Computed values

[HSE06] Cu2CdIn2Se5 (Cm, No. 8): calculated direct band gap = 0.585 eV, directionally averaged hole effective mass (harmonic mean) = 0.257 m0
[HSE06] RbAuCl4 (C2/c, No. 15), S replacing Cl (S_{Cl}) (4-fold site), 1 in 24: calculated largest spacing between adjacent energy levels near the Fermi level = 2.150 eV, calculated occupied-unoccupied gap = 2.150 eV, total magnetic moment per cell = 1 μ_B, largest on-site spin moment = 0.618 μ_B [observed: undoped RbAuCl4 (layered ABX4 type, monoclinic, C2/c): optical gap = 2.37 eV (powder absorption spectroscopy)]
[HSE06] RuPdZnGa (F-43m, No. 216): density of states within about 0.2 eV of the Fermi energy = 0.264 states/eV per atom, mean Fermi speed = 8.289 10⁵ m/s
[optB86b-vdW] MgZrIrIn (F-43m, No. 216): directionally averaged hole effective mass (harmonic mean) = 0.555 m0
[HLE17] ordered Sr0.5Ca0.5AgO2 (P-1, No. 2) (remark: doubtful): directionally averaged hole effective mass (harmonic mean) = 0.796 m0
[N12] ordered Si0.5Sn0.5 (P3m1, No. 156), neutral Si-site vacancy (V_{Si}) (site 1 of 4), 32-atom cell, Sn-rich (remark: doubtful: it includes the strain energy of another functional's geometry): E_form = 1.74 eV
[HSEsol] MgHgZnTe3 (Cm), (010) surface, 6.7 Å film: calculated band-gap energy = 2.33 eV
[r²SCAN+D3(BJ)] Ti3Te2 (I4/mmm, No. 139), neutral Te-site vacancy (V_{Te}), 45-atom cell: average outward displacement of the defect's nearest neighbors = -0.019 Å, largest displacement magnitude among host-lattice atoms = 0.114 Å
[TPSS] alpha-MoB2 (P6/mmm), Cl substituting for B, 1 in 16: density of states within about 0.4 eV of the Fermi energy = 0.405 states/eV per atom
[vdW-DF2] Nb4AlSiC2 (P-6m2, No. 187), In replacing Si (In_{Si}), 1 in 4 (remark: doubtful: it includes the strain energy of another functional's geometry): substitution energy E_sub = 1.40 eV
[HSE06] (010)-oriented Li2TaO3 surface (C2/m, No. 12), 4.4 Å film: nearest-neighbor distance averaged over all atoms = 1.932 Å, slab thickness between the outermost nuclei = 3.172 Å, separation of the closest pair of atoms = 1.873 Å
[r2SCAN] Cd3Zn5Te8 (R3m), neutral Te vacancy (site 1 of 8), 48-atom cell, from the pure elements: E_form = 3.30 eV
[SevenNet-l3i5+D3(BJ) (machine-learned potential)] Nb2CSTe (P3m1, No. 156): volume = 17.4 Å3/atom
[PET-OMAD-S+D3(BJ) (machine-learned potential)] (100)-oriented YScInN3 surface (P4/nmm, No. 129), 8.3 Å film: surface energy = 2.71 J/m²
[r2SCAN] CoCu7 (I4/mmm, No. 139), neutral Cu-site vacancy (V_{Cu}) (site 3 of 3), 32-atom cell: density of states within about 0.4 eV of the Fermi energy = 0.359 states/eV per atom, total magnetic moment per cell = 0.000 μ_B, largest on-site spin moment = 1.911 μ_B
[PET-OMAD-S+D3(BJ) (machine-learned potential)] GaS2 (P-1, No. 2), 2D sheet, 1 layer: cleaving energy = 0.47 J/m²
[r2SCAN] CaWO4 (I41/a, No. 88), Rh replacing W (Rh_{W}), 12.5% Rh: total magnetic moment per cell = 1 μ_B, largest on-site spin moment = 0.377 μ_B
[PBEsol] (100)-oriented Y4CoAg surface (C2/c, No. 15), 12.2 Å film: E_vac − EF = 2.84 eV
[HSEsol] NbPtS2Se2 (Pm), sheet, 1 layer: calculated band-gap energy = 0.00 eV
[PBEsol] (010)-oriented Nb4Ni surface (Fmmm, No. 69), 8.6 Å film: E_vac − EF = 4.36 eV
[PBEsol] VFe5Pd2 (I4/mmm, No. 139) (remark: doubtful): net magnetization = 1.32 μB/atom
[HISS] (10-11)-oriented Ag3Ga2 surface (R-3, No. 148), 12.0 Å film: calculated band-gap energy = 0.00 eV
[r2SCAN] SrGa2O4 (Ama2), N substituting for O (site 1 of 3), 1 in 24: substitution energy E_sub = 5.06 eV
[PBEsol] Y2FePt3Ge4 (P-4m2, No. 115), neutral Fe antisite on the Ge site (Fe_{Ge}) (site 3 of 3), 30-atom cell (remark: doubtful): density of states within about 0.4 eV of the Fermi energy = 0.590 states/eV per atom, spin polarization near the Fermi level = -6.69 %, total magnetic moment per cell = 4.402 μ_B, largest on-site spin moment = 2.404 μ_B